First-principles data

[GFN1-xTB (tight binding)] Al5PAs3Sb [Imm2], Imm2 order with 40% unlike pairs: total energy minus that of the Imm2 configuration in which 20% of pairs are unlike = 8.859 meV atom⁻¹
[EAM (force field)] TiW intermetallic [I4₁/amd]: V/N = 16.9 Å³/atom
[BEEF-vdW] LiCr₂IO₆ [R3] (remark: doubtful: it includes the strain energy of another functional's geometry): E_form = -1.40 eV/atom
[r2SCAN+D3(BJ)-ATM] Nb5RuGe2 [P-4m2]: E_form = -0.43 eV/atom
[r2SCAN] ordered In₀.₂Ga₀.₂Al₀.₆P [R3m], (0001) in-plane biaxial strain of +3.6%: electron effective mass = 0.17 m_e
[PBEsol+DMFT] MnRu5 [Amm2]: largest screened d-shell local moment in the paramagnetic phase = 0.702 Bohr magnetons, highest instantaneous on-site magnetic moment of the d electrons = 2.268 Bohr magnetons, mass enhancement m*/m = 1.364
[HSE06] SrAuCu4 [P-6m2]: density of states within about 0.2 eV of the Fermi energy = 0.325 states/eV per atom
[r2SCAN] A15 Nb3Ge [Pm-3n], -1.5% biaxial strain in the (111) plane (remark: doubtful: the cells may differ in a second way, such as a distortion that only some of them made, so their differences needn't come from the stated change): density of states within about 0.2 eV of the Fermi energy = 1.208 states/eV per atom, energy relative to the unstrained structure = 3.934 meV atom⁻¹, average in-plane stress (tensile positive) = -3.585 GPa
[BEEF-vdW] ordered Pt₂CdIn₀.₅Ga₀.₅ [P4/mmm]: V/N = 17.5 Å³/atom
[B1WC] gallium niobium oxide (GaNbO₄) [C2/m]: calculated band-gap energy = 5.01 eV
[PET-OMat-S (machine-learned potential)] Sc₄AgNi₂Cd intermetallic [R3̄m], lattice fixed to that of Sc₄AgNi₂Zn: compression modulus = 104 GPa
[PBEsol+SOC] L10 FePt [P4/mmm], external pressure of 2 GPa: net magnetic moment μ = 1.57 μ_B/atom; vs measured: FePt (P4/mmm) at ambient pressure: net moment 1.7 μB/atom
[HSE06] Co₂PtSiO₄ [Fmm2]: E_form = -1.59 eV/atom
[HSE06] Pd₃CoPtNi₇ intermetallic [Pmm2] (remark: doubtful: it includes the strain energy of another functional's geometry): E_form = -0.20 eV/atom
[PBEsol] ordered ZnS₀.₂Te₀.₈ [Imm2]: reciprocal of the direction-averaged inverse hole effective mass = 0.357 m_e, Voigt–Reuss–Hill shear modulus = 25.52 GPa, Young's modulus E in the Hill approximation = 66.18 GPa, ν (Hill average) = 0.297, aggregate compressional wave velocity VP = 3.987 km s⁻¹
[PET-OMat-S (machine-learned potential)] cesium mercury gallium telluride (CsHg₂GaTe₄) [I222]: Voigt–Reuss–Hill shear modulus = 5.04 GPa, Young's modulus E in the Hill approximation = 12.76 GPa, ν (Hill average) = 0.266, aggregate compressional wave velocity VP = 1.701 km s⁻¹, transverse acoustic velocity vT in polycrystalline form = 0.960 km s⁻¹, θD from elastic constants = 91.25 K